DFT results

VMoGe4 in #11; PBEsol; cell volume per atom: 15.2 Å^3/atom
SnPtS3Se in #6; PBE+D3(BJ); cell length a: 5.353 Å; unit-cell edge length b: 3.683 Å; cell length c: 6.327 Å; crystal density: 6.509 g cm⁻³; mean nearest-neighbour distance: 2.446 Å; conventional unit cell angle β: 90.03 degrees
tetratantalum hafnium pentacarbide in #12, neutral hafnium-on-tantalum antisite (site 1 of 2), 30 atoms per supercell, pure elements as reference; PBEsol; E_f: -0.73 eV
KSbO2 in #15, (001) surface plane, slab thickness = 4.6 Å; HSE06; computed direct band gap: 3.334 eV
chalcopyrite AGS in #122, (110) surface plane, slab thickness = 4.1 Å; PBEsol; CBM depth below vacuum: 3.94 eV
tungsten sulfide selenide in #187, tellurium substituting for sulfur, sublattice concentration 1/8; rev-vdW-DF2 (remark: doubtful: it includes the strain energy of another functional's geometry); energy of substitution: 1.62 eV
K4HgP2 in #166, (11-20) surface plane, slab thickness = 11.2 Å; r2SCAN; CBM depth below vacuum: 1.79 eV
Hf2ZrS2Se4, scandium substituting for hafnium (next to 1 S and 5 Se) in a sheet, sublattice concentration 1/6; PBE; cell length a: 3.708 Å; unit-cell edge length b: 19.45 Å; thickness between the outermost atoms: 3.243 Å; avg. dopant–NN distance (6 neighbors): 2.688 Å; per-atom area change ΔA/A0: -0.742 %
MgSiO3 in C2/m, (100) surface, 15.5 Å film; rigid-ion Morse (force field); surface energy: 1.23 J m-2
InSe in Pnnm, (010) surface, 5.6 Å film; HSEsol; E_vac − EF: 4.83 eV [lab value: InSe (R3m): work function 4.5 eV ((001) face, XPS secondary-electron cutoff)]
wurtzite copper monochloride; HSE06+D3(BJ); computed energy band gap: 2.38 eV [lab value: CuCl (F-43m): band gap 3.39 eV (2 K)]
Li2ScInO4 in #119, (100) surface plane, slab thickness = 10.6 Å; PBE (remark: doubtful: it includes the strain energy of another functional's geometry); surface energy: 0.68 J m-2
monoclinic HfO2 in P21/c, neutral O vacancy (3-fold site), 24-atom cell, Hf-rich; PBE; E_f: 1.14 eV
ordered InSb0.5As0.5 in #115; PBE; maximum zone-centre vibrational frequency of the computational cell: 185.3 cm^-1; excess enthalpy over a mechanical mixture of F-43m InSb and F-43m InAs: 21.08 meV per atom
tungsten(IV) selenide, neutral tungsten-on-selenium antisite in a sheet, cell size N_atoms = 36; PBE; thickness between the outermost atoms: 3.478 Å; average outward movement of the atoms coordinating the defect site: 0.020 Å; displacement d_max of the most displaced host atom: 0.092 Å
Sn3Se2Te in P-3m1, (11-20) surface, 8.7 Å film; revTPSS; ionisation energy: 4.55 eV
H2CoO2 in #12; rVV10; largest atomic spin magnetic moment: 2.490 Bohr magnetons
Mo3B2 in P4/mbm, neutral H interstitial, 30-atom cell, B-rich; r2SCAN+D3(BJ); E_f: 0.95 eV
t-elemental selenium, neutral lithium interstitial, cell size N_atoms = 27; r2SCAN+rVV10; computed largest eigenvalue gap in the neighborhood of the Fermi level: 0.598 eV; computed HOMO-LUMO gap: 0.000 eV [lab value: undoped Se (hexagonal, P3121): band gap 1.77 eV]
AsP in #160, (11-20) surface plane, slab thickness = 12.7 Å; PBE+D3(BJ) (remark: doubtful: it includes the strain energy of another functional's geometry); surface energy: 0.94 J m-2
ordered Ge0.25Si0.75O2 in #65, neutral oxygen vacancy defect (site 1 of 3), 24 atoms per supercell, pure elements as reference; r2SCAN; E_f: 5.77 eV
ScGaAl2N4 in Pm, O substituting for N (next to 3 Al and 1 Sc), under +3% of biaxial strain in the (010) plane ({11-20} on the underlying hexagonal axes), 1 in 16; optB88-vdW; computed largest eigenvalue gap in the neighborhood of the Fermi level: 2.610 eV; computed HOMO-LUMO gap: 0.000 eV
RuAl2 in #70, cobalt substituting for ruthenium, sublattice concentration 1/8; r2SCANh; computed largest eigenvalue gap in the neighborhood of the Fermi level: 0.308 eV; computed HOMO-LUMO gap: 0.308 eV; net spin magnetic moment per cell: 1 Bohr magnetons; largest atomic spin magnetic moment: 1.225 Bohr magnetons [lab value: undoped RuAl2 (Fddd): band gap 0.3 eV (polycrystal, 95% dense, Arrhenius fit of resistivity above 500 K)]
CsRb3H4 in Pm-3m; r2SCAN; cell volume per atom: 28.6 Å^3/atom